Computed values

| Formula | Space group | Method | Remark | Polycrystalline shear modulus G [GPa] | Isotropic modulus of elasticity E [GPa] | ν (polycrystalline) | C11 [GPa] | C12 [GPa] | C13 [GPa] | measured |
|---|---|---|---|---|---|---|---|---|---|---|
| rocksalt lanthanum monosulfide | - | vdW-DF3-opt2 | - | 41.6 | 108 | 0.293 | 215 | 23.1 | 23.1 | - |
| cobalt triantimonide | Im-3, cubic | GGA-PBE | - | 57.9 | 141 | 0.222 | 182 | 36.3 | 36.3 | shear modulus = 61 GPa (skutterudite, 298 K, 99% dense), Young's modulus = 148 GPa (ultrasound and nanoindentation), Poisson's ratio = 0.2 (skutterudite, 298 K, 99% dense) |
| CuMnO2 | C2/m, monoclinic | optB86b-vdW | - | 40.6 | 109 | 0.345 | 114 | 54.3 | 85.6 | - |
| delafossite silver gallium oxide | R-3m, rhombohedral | r²SCAN | - | 49.0 | 133 | 0.361 | 259 | 94.6 | 79.6 | - |
| melilite-type dicalcium magnesium disilicate | - | r2SCAN+D3 | - | 42.7 | 112 | 0.313 | 163 | 89.6 | 56.9 | C11 = 175 GPa (295 K, piezoelectric resonance), C13 = 66 GPa (295 K, piezoelectric resonance) |
| Ti2CS | P63/mmc | HSE06+D3 | - | 165 | 396 | 0.199 | 398 | 121 | 126 | shear modulus = 125 GPa (211 MAX phase), Young's modulus = 292 GPa (hexagonal MAX phase, polycrystal, 298 K, sound velocities), Poisson's ratio = 0.16 (ultrasonic pulse-echo sound velocities) |
| α-quartz-type gallium orthoarsenate | - | AM05 | - | 22.7 | 55.3 | 0.218 | 51.3 | 16.5 | 20.8 | C11 = 59.32 GPa (single crystal, Brillouin spectroscopy), C12 = 21.1 GPa (single crystal, Brillouin spectroscopy) |
| cubic Sc2O3 | Ia-3 | r²SCAN | - | 86.8 | 225 | 0.294 | 288 | 130 | 130 | shear modulus = 90.5 GPa (on a polycrystal), Young's modulus = 241.24 GPa (ceramic, transparent, low porosity), Poisson's ratio = 0.288 (polycrystal, 99.8% dense, ultrasonic pulse-echo) |
| rhombohedral LaAlO3 | R-3c | LAK | - | 123 | 306 | 0.240 | 373 | 124 | 86.3 | C11 = 337 GPa (Brillouin scattering and ultrasound), C12 = 151 GPa (Brillouin scattering and ultrasound), C13 = 93 GPa (Brillouin scattering and ultrasound) |
| PbCrO4 | P21/c | RPBE | it relaxed far from the starting structure | 10.7 | 26.9 | 0.254 | 66.2 | 7.2 | 15.8 | - |
| rocksalt ytterbium monosulfide | - | r2SCAN0 | - | 47.8 | 114 | 0.194 | 152 | 17.2 | 17.2 | - |
| CsCl-type CsI | Pm-3m | rev-vdW-DF2 | - | 8.58 | 21.2 | 0.236 | 25.5 | 7.3 | 7.3 | shear modulus = 7.3 GPa (CsCl type), Young's modulus = 18 GPa, Poisson's ratio = 0.268 (CsCl structure, polycrystal, 298 K, Voigt-Reuss-Hill average of single-crystal constants, from single-crystal elastic constants), C11 = 24.46 GPa (CsCl type, single crystal, 298 K), C12 = 6.7 GPa (CsCl type, single crystal, 298 K) |
| CaCu5-type LaNi5 | P6/mmm | r2SCAN+D4 | - | 64.2 | 169 | 0.313 | 221 | 117 | 98.8 | shear modulus = 62.34 GPa (polycrystal, 0 K, resonant ultrasound), Young's modulus = 162.8 GPa (0 K, resonant ultrasound), Poisson's ratio = 0.31 (ultrasound), C11 = 190 GPa (hexagonal), C12 = 96.9 GPa (hexagonal), C13 = 84.8 GPa (hexagonal) |
| TiP-type molybdenum monocarbide | - | RPBE | - | 134 | 353 | 0.317 | 498 | 149 | 295 | MoC (phase not stated): Poisson's ratio = 0.2038 (298 K, sample density 7.60 g/cm3, not fully dense) |
| α-spodumene (LiAlSi2O6) | - | r2SCAN0 | - | 89.7 | 225 | 0.257 | 241 | 104 | 112 | shear modulus = 72 GPa (spodumene, single crystal, 298 K, isotropic aggregate value), Poisson's ratio = 0.26 (spodumene, isotropic Voigt-Reuss-Hill average from single-crystal elastic constants); LiAlSi2O6 (keatite type, P41212): Young's modulus = 118 GPa (ceramic) |
| α-cesium chloride | - | vdW-DF3-opt2 | - | 12.4 | 30.9 | 0.248 | 39.4 | 10.9 | 10.9 | shear modulus = 10 GPa, Young's modulus = 25 GPa (cubic, polycrystal, 293 K), Poisson's ratio = 0.27, C11 = 36.44 GPa (single crystal, 298 K), C12 = 8.82 GPa (CsCl type, single crystal, 298 K, adiabatic) |